{"compound": "ordered Mg0.6Zn0.4Se", "space_group": "I4/mmm", "method": "DFT (PBEsol)", "shear modulus (Hill average) [GPa]": 43.50, "Young's modulus (Hill average) [GPa]": 108.3, "elastic constant C11 [GPa]": 130.8, "elastic constant C12 [GPa]": 40.52, "elastic constant C13 [GPa]": 40.96, "elastic constant C33 [GPa]": 130.1}
{"compound": "In3PAs2", "space_group": "P3m1", "method": "GFN1-xTB (tight binding)", "shear modulus (Hill average) [GPa]": 15.93, "Young's modulus (Hill average) [GPa]": 43.75, "elastic constant C11 [GPa]": 81.61, "elastic constant C12 [GPa]": 48.22, "elastic constant C13 [GPa]": 41.68, "elastic constant C33 [GPa]": 91.19}
{"compound": "ordered CdS0.5Te0.5", "space_group": "P3m1", "method": "r2SCAN meta-GGA", "shear modulus (Hill average) [GPa]": 14.95, "Young's modulus (Hill average) [GPa]": 40.60, "elastic constant C11 [GPa]": 68.56, "elastic constant C12 [GPa]": 39.20, "elastic constant C13 [GPa]": 33.30}
{"compound": "MgB2TiO6", "space_group": "R-3", "method": "MACE-MPA-0 (machine-learned potential)", "shear modulus (Hill average) [GPa]": 85.56, "Young's modulus (Hill average) [GPa]": 215.3, "elastic constant C11 [GPa]": 335.3, "elastic constant C12 [GPa]": 103.0, "elastic constant C13 [GPa]": 68.57, "elastic constant C33 [GPa]": 221.4}
{"compound": "La2CoGeO6", "space_group": "P4/mmm", "method": "MACE-MPA-0 (machine-learned potential)", "shear modulus (Hill average) [GPa]": 66.83, "Young's modulus (Hill average) [GPa]": 177.7, "elastic constant C11 [GPa]": 272.7, "elastic constant C12 [GPa]": 118.7, "elastic constant C13 [GPa]": 125.5, "elastic constant C33 [GPa]": 275.8}
{"compound": "Ga7N4As3", "space_group": "R3m", "method": "PET-OMAD-S (machine-learned potential)", "shear modulus (Hill average) [GPa]": 42.19, "Young's modulus (Hill average) [GPa]": 111.2, "elastic constant C11 [GPa]": 148.2, "elastic constant C12 [GPa]": 81.29, "elastic constant C13 [GPa]": 60.27, "elastic constant C33 [GPa]": 223.8}
{"compound": "cubic CsHgCl3", "space_group": "Pm-3m", "method": "PET-OMat-S (machine-learned potential)", "shear modulus (Hill average) [GPa]": 10.73, "Young's modulus (Hill average) [GPa]": 28.43, "elastic constant C11 [GPa]": 44.84, "elastic constant C12 [GPa]": 18.34, "elastic constant C44 [GPa]": 9.31, "Poisson's ratio (Hill average)": 0.326}
{"compound": "Sc2GaN3", "space_group": "P-3m1", "method": "DFT (PBE)", "shear modulus (Hill average) [GPa]": 104.1, "Young's modulus (Hill average) [GPa]": 266.4, "elastic constant C11 [GPa]": 396.4, "elastic constant C12 [GPa]": 124.8, "elastic constant C13 [GPa]": 90.46}
{"compound": "Mn3Co3Ni4", "space_group": "P4mm", "method": "MACE-MPA-0 (machine-learned potential)", "shear modulus (Hill average) [GPa]": 87.32, "Young's modulus (Hill average) [GPa]": 213.6, "elastic constant C11 [GPa]": 244.6, "elastic constant C12 [GPa]": 2.30, "elastic constant C13 [GPa]": 112.6, "elastic constant C33 [GPa]": 264.7}
{"compound": "hexagonal close-packed Tl", "method": "PET-OMat-S (machine-learned potential)", "shear modulus (Hill average) [GPa]": 2.49, "Young's modulus (Hill average) [GPa]": 7.26, "elastic constant C11 [GPa]": 30.39, "elastic constant C12 [GPa]": 26.40, "elastic constant C13 [GPa]": 25.84, "elastic constant C33 [GPa]": 36.60, "expt.": "shear modulus = 2.71 GPa, Young's modulus = 8 GPa (hcp), C11 = 40.8 GPa (single crystal, 300 K, ultrasonic pulse-echo), C12 = 36.6 GPa (α-Tl, hcp), C13 = 29.9 GPa (hexagonal, single crystal, 298 K), C33 = 52.8 GPa (hexagonal, single crystal, 298 K, adiabatic)"}
{"compound": "Sc5InN6", "space_group": "C2/m", "method": "PET-MAD-S 1.6+D3(BJ) (machine-learned potential)", "shear modulus (Hill average) [GPa]": 151.2, "Young's modulus (Hill average) [GPa]": 361.8, "Poisson's ratio (Hill average)": 0.197, "longitudinal speed of sound in a polycrystal [km/s]": 8.809, "transverse speed of sound in a polycrystal [km/s]": 5.413, "elastic Debye temperature [K]": 791.1}
{"compound": "NaCu3O2", "space_group": "R-3m", "method": "MACE-MPA-0 (machine-learned potential)", "shear modulus (Hill average) [GPa]": 6.14, "Young's modulus (Hill average) [GPa]": 17.89, "elastic constant C11 [GPa]": 86.67, "elastic constant C12 [GPa]": 74.48, "elastic constant C13 [GPa]": 58.87, "elastic constant C33 [GPa]": 84.03}
{"compound": "MnCoNi6", "space_group": "P4/mmm", "method": "PET-OMat-S (machine-learned potential)", "shear modulus (Hill average) [GPa]": 91.07, "Young's modulus (Hill average) [GPa]": 234.0, "elastic constant C11 [GPa]": 253.0, "elastic constant C12 [GPa]": 144.4, "elastic constant C13 [GPa]": 145.5, "elastic constant C33 [GPa]": 252.3}
{"compound": "Hf2Si2PBr", "space_group": "P4mm", "method": "DFT (PBE)", "shear modulus (Hill average) [GPa]": 56.45, "Young's modulus (Hill average) [GPa]": 137.2, "elastic constant C11 [GPa]": 210.6, "elastic constant C12 [GPa]": 66.70, "elastic constant C13 [GPa]": 65.28, "elastic constant C33 [GPa]": 62.77}
{"compound": "Ti2V2Si3Pd", "space_group": "Pm", "method": "PET-OMat-S (machine-learned potential)", "shear modulus (Hill average) [GPa]": 57.89, "Young's modulus (Hill average) [GPa]": 154.1, "Poisson's ratio (Hill average)": 0.331, "longitudinal speed of sound in a polycrystal [km/s]": 6.467, "transverse speed of sound in a polycrystal [km/s]": 3.249, "elastic Debye temperature [K]": 442.9}
{"compound": "GaRu3C", "space_group": "Pm-3m", "method": "PET-OMat-S (machine-learned potential)", "shear modulus (Hill average) [GPa]": 131.5, "Young's modulus (Hill average) [GPa]": 333.9, "elastic constant C11 [GPa]": 487.4, "elastic constant C12 [GPa]": 118.4, "elastic constant C44 [GPa]": 104.5, "Poisson's ratio (Hill average)": 0.270}